DFT results

PdPt$_{2}$Ni$_{2}$Ru (P4/mmm), under biaxial strain of +2% in the (001) plane, other dimensions fixed / GGA-PBEsol / DOS within ~0.2 eV of E$_{F}$ 1.597 states/eV per atom / spin polarisation near the Fermi level -41.58 % / largest on-site spin moment 0.613 μ_B / energy difference ΔE with respect to the unstrained lattice 17.92 meV/atom / half-trace of the in-plane stress tensor (compression negative) 10.23 GPa
TiZrGeSi$_{3}$ (C2), ε_[001] = +2.4%, uniaxial / r²SCAN / lattice parameter a 5.016 Å / b lattice parameter 8.565 Å / length of lattice vector c 5.184 Å / density 5.118 g/cm³ / mean nearest-neighbour distance 2.640 Å / shortest Ge–neighbor distance in the first coordination shell 2.610 Å
NiGe$_{4}$ (P3$_{1}$21) / r²SCAN / lattice parameter a 6.099 Å / length of lattice vector c 7.751 Å / density 6.966 g/cm³ / mean nearest-neighbour distance 2.474 Å / shortest Ge–neighbor distance in the first coordination shell 2.449 Å / longest Ge bond length in the first coordination shell 3.028 Å
Sr$_{3}$BaO$_{8}$ (Pmm2), sheared by +3.38% between the [001] and [100] axes / evGW0@r²SCAN / calculated minimum direct energy gap 5.815 eV / optical transition energy (median) 12.91 eV
Ga$_{2}$TeS (R3m), ε_[1$\bar{1}$00] = -2%, uniaxial / evGW0@r²SCAN / calculated minimum direct energy gap 1.714 eV
Cd$_{4}$OS$_{3}$ (Pmn2$_{1}$), ε_[100] = -3%, uniaxial / PBEsol+D3 / calculated minimum direct energy gap 0.582 eV
K5AgO2Se (P4/mmm) / PET-MAD-S 1.6 (machine-learned potential) / compression modulus 27 GPa
Fe$_{2}$ZrYCGe$_{2}$ (Cm) / r²SCAN / Zr-site bond length averaged over the 2 nearest neighbours 2.448 Å
L10 FePt / AM05 (remark: not the ground state) / DOS within ~0.4 eV of E$_{F}$ 1.201 states/eV per atom / largest on-site spin moment 2.790 μ_B [measured: ordered moment = 2.8 μB (for Fe, by neutron diffraction, on a bulk sample)]
Sc4SeSTe4 (Pm, #6) / rev-vdW-DF2 / average electron effective mass 0.48 m_e
Ga$_{3}$CuAgNi$_{3}$ (Pmm2), -1.5% (100) biaxial strain / SG4 / DOS within ~0.2 eV of E$_{F}$ 0.484 states/eV per atom
titanium(III) nitride (TiN) (P$\bar{6}$m2) / r²SCAN / compression modulus 263 GPa [measured: TiN (rock-salt, Fm-3m): bulk modulus = 318 GPa]